{"formula": "Cd3ZnSe4", "sg": "Pc, #7", "xc": "DFT (r2SCAN)", "volume [Å3/atom]": 27.2}
{"formula": "Sb2Se2Te", "sg": "R-3m, #166", "xc": "PBE+D3(BJ)", "volume [Å3/atom]": 27.7, "lab value": "Sb2Se2Te (R3m): volume 28.79 Å³/atom (diffraction)"}
{"formula": "perovskite YTiO3", "sg": "Pnma, #62", "xc": "DFT (PBE)", "volume [Å3/atom]": 11.7, "lab value": "volume 11.55 Å³/atom (293 K, diffraction)"}
{"formula": "ScSn2SbTe5", "sg": "P3m1, #156", "xc": "rVV10", "volume [Å3/atom]": 33.0}
{"formula": "tetragonal SrTiO3", "xc": "MACE-MPA-0 (machine-learned potential)", "volume [Å3/atom]": 12.2, "lab value": "volume 11.84 Å³/atom (diffraction)"}
{"formula": "In5P2As3", "sg": "R3m, #160", "xc": "DFT (PBEsol)", "volume [Å3/atom]": 27.0}
{"formula": "C", "sg": "Fd-3m", "xc": "DFT (r2SCAN)", "volume [Å3/atom]": 5.6, "lab value": "volume 5.67 Å³/atom (303 K, diffraction)"}
{"formula": "CsZnBr3", "sg": "P63/mmc", "xc": "PET-OMat-S (machine-learned potential)", "volume [Å3/atom]": 34.3}
{"formula": "In3PAs2", "sg": "Pmm2", "xc": "r²SCAN+D3(BJ)", "volume [Å3/atom]": 27.2}
{"formula": "SiO2", "sg": "I41/amd, #141", "xc": "SevenNet-l3i5 (machine-learned potential)", "volume [Å3/atom]": 8.8, "lab value": "SiO2 (P3121): volume 12.58 Å³/atom (diffraction)"}
{"formula": "matlockite (PbFCl)", "xc": "PBE+SOC", "volume [Å3/atom]": 21.1, "lab value": "volume 20.40 Å³/atom (diffraction)"}
{"formula": "YScAl2N4", "sg": "Cmmm, #65", "xc": "DFT (PBEsol)", "volume [Å3/atom]": 10.9}
{"formula": "EuTe", "sg": "Fm-3m, #225", "xc": "MACE-MPA-0 (machine-learned potential)", "volume [Å3/atom]": 34.7, "lab value": "volume 35.68 Å³/atom (diffraction)"}
{"formula": "Y2SeTe2", "sg": "Amm2, #38", "xc": "DFT-LDA", "volume [Å3/atom]": 33.6}
{"formula": "CdI2-type NiO2", "xc": "DFT-LDA", "volume [Å3/atom]": 9.0}
{"formula": "Na6ZnSe3S", "sg": "P63mc, #186", "xc": "DFT (PBEsol)", "volume [Å3/atom]": 23.4}
{"formula": "In3Al2As2Sb3", "sg": "Imm2, #44", "xc": "SevenNet-l3i5 (machine-learned potential)", "volume [Å3/atom]": 31.2}
{"formula": "Sc2AlInN4", "sg": "Pmmm, #47", "xc": "MACE-MPA-0+D3(BJ) (machine-learned potential)", "volume [Å3/atom]": 10.9}
{"formula": "GaBSb2", "sg": "P3m1", "xc": "DFT (PBEsol)", "volume [Å3/atom]": 22.9}
{"formula": "rhombohedral Al4C3", "sg": "R-3m", "xc": "DFT (r2SCAN)", "volume [Å3/atom]": 11.5, "lab value": "volume 11.42 Å³/atom (diffraction)"}
{"formula": "Ag2Ni2Cd3Sn3", "sg": "Pm, #6", "xc": "DFT (r2SCAN)", "volume [Å3/atom]": 19.8}
{"formula": "RhCo", "sg": "P-6m2, #187", "xc": "DFT (PBEsol)", "volume [Å3/atom]": 12.3}
{"formula": "Sn2Ge2AsS2Cl", "sg": "Pm, #6", "xc": "rev-vdW-DF2", "volume [Å3/atom]": 24.3}
{"formula": "zinc-blende SiGe", "sg": "F-43m, #216", "xc": "AM05", "volume [Å3/atom]": 21.5}